DFT results

* BaAg2 [P6/mmm]: HSEsol volume 29.1 Å³ per atom [measured: BaAg2 (Imma): volume = 27.99 Å³/atom (293 K, diffraction)]